Computed values

Calculations on hexagonal AlRh [P-6m2] with DFT-PBEsol yield an atomic volume of 13.8 A^3/atom.

Calculations on HfZr3Se8 [I-42m] with DFT-PBEsol yield an atomic volume of 23.3 A^3/atom.

With DFT-PBEsol, we obtain for hexagonal Mn2SSe [P-6m2] (+1% strain applied along the [1-100] axis) an atomic volume of 16.0 A^3/atom.

Calculations on orthorhombic AlInSc2N4 [Cmmm] (+1% strain applied along the [100] axis) with DFT-PBE yield an atomic volume of 11.2 A^3/atom.

With DFT (LDA), we obtain for tetragonal Ga2CoRu [P4/mmm] (P = 6 GPa) an atomic volume of 11.9 A^3/atom.

With DFT-r2SCAN, we obtain for cubic PbK2ClF6 [Fm-3m] (P = 0.5 GPa) an atomic volume of 20.8 A^3/atom.

With PET-OMat-S (machine-learned potential), we obtain for trigonal Hg2SSe [P3m1] (+2% strain applied along the [0001] axis) an atomic volume of 29.1 A^3/atom.

With DFT-PBEsol, we obtain for trigonal Sn3Ag5Au4 [P3m1] an atomic volume of 18.5 A^3/atom.

With DFT-PBEsol, we obtain for tetragonal TiSnBa2O6 [P4mm] (Pm before optimization) an atomic volume of 13.4 A^3/atom.

With GFN1-xTB (tight binding), we obtain for trigonal Al5InP6 [P3m1] an atomic volume of 22.3 A^3/atom.

With DFT-PBE, we obtain for tetragonal Ga2Te5 [I4/m] an atomic volume of 33.3 A^3/atom.

Calculations on hexagonal Al3Zr3C5 [P63/mmc] with DFT-r2SCAN yield an atomic volume of 12.2 A^3/atom.

Calculations on orthorhombic Ge3Si5 [Amm2] with GFN1-xTB (tight binding) yield an atomic volume of 22.8 A^3/atom.

With PET-OMAD-S (machine-learned potential), we obtain for zinc blende CdTe (-0.5% biaxial strain parallel to (110)) an atomic volume of 34.1 A^3/atom. As measured, unstrained CdTe (F-43m) has a volume of 34.01 Å³/atom (diffraction).

Calculations on In2GaAl2P5 [Cm] (+2.25% biaxial strain in the (100) plane) with GFN1-xTB (tight binding) yield an atomic volume of 24.0 A^3/atom.

With GFN1-xTB (tight binding), we obtain for orthorhombic GaB3N3As [Pmm2] an atomic volume of 11.9 A^3/atom.

With PET-MAD-S 1.6 (machine-learned potential), we obtain for Sn [Pm-3m] an atomic volume of 28.6 A^3/atom. In experiments on Sn (I41/amd), the volume is 27.06 Å³/atom (298 K, diffraction).

Calculations on trigonal YAlO3 [P3m1] with DFT (LDA) yield an atomic volume of 11.4 A^3/atom. As measured, YAlO3 (P63/mmc) has a volume of 12.34 Å³/atom (diffraction).

Calculations on tetragonal Cu2Al3Ru [P4mm] (P = 1.5 GPa) with PET-OMat-S (machine-learned potential) yield an atomic volume of 14.0 A^3/atom.

Calculations on tetragonal MoTiN2 [P4/mmm] with DFT-PBEsol yield an atomic volume of 9.6 A^3/atom.

With DFT-PBE, we obtain for orthorhombic TiZrSi4 [F222] (-0.8% biaxial strain parallel to (010)) an atomic volume of 15.3 A^3/atom.

Calculations on trigonal Al3Ga3As5Sb [P3m1] (-3% biaxial strain parallel to (10-10)) with SevenNet-l3i5 (machine-learned potential) yield an atomic volume of 24.0 A^3/atom.

Calculations on trigonal TiSiC2 [P3m1] with MACE-MPA-0 (machine-learned potential) yield an atomic volume of 11.8 A^3/atom.

Calculations on orthorhombic W3NbS8 [Pmm2] (+2.4% biaxial strain parallel to (010)) with r²SCAN+D3(BJ) yield an atomic volume of 19.0 A^3/atom.

Calculations on monoclinic Pb2O3 [P21/c] (+3.6% strain applied along the [100] axis) with DFT-PBE yield an atomic volume of 16.6 A^3/atom. Experimentally, unstrained Pb2O3 (P21/c) has a volume of 15.28 Å³/atom (diffraction).

With rev-vdW-DF2, we obtain for orthorhombic ZnCd2F6 [Immm] (P = 3 GPa) an atomic volume of 12.2 A^3/atom.

Calculations on trigonal Al3PAs2 [P3m1] (+1% biaxial strain parallel to (0001)) with PBE+D3(BJ) yield an atomic volume of 22.3 A^3/atom.

Calculations on tetragonal WNbO4 [I-4m2] with DFT (LDA) yield an atomic volume of 10.9 A^3/atom.

Calculations on orthorhombic TaLaSe4 [Cmc21] with DFT-r2SCAN yield an atomic volume of 26.7 A^3/atom.

With PET-MAD-S 1.6 (machine-learned potential), we obtain for hexagonal ZnAu [P63/mmc] an atomic volume of 18.3 A^3/atom. Experimentally, ZnAu (Pm-3m) has a volume of 15.48 Å³/atom (diffraction).

With PET-OMAD-S (machine-learned potential), we obtain for TiO2-II an atomic volume of 10.1 A^3/atom. As measured, TiO2 (P42/mnm) has a volume of 10.41 Å³/atom (diffraction).

With PET-MAD-S 1.6 (machine-learned potential), we obtain for ScAlN2 [P3m1] an atomic volume of 12.4 A^3/atom.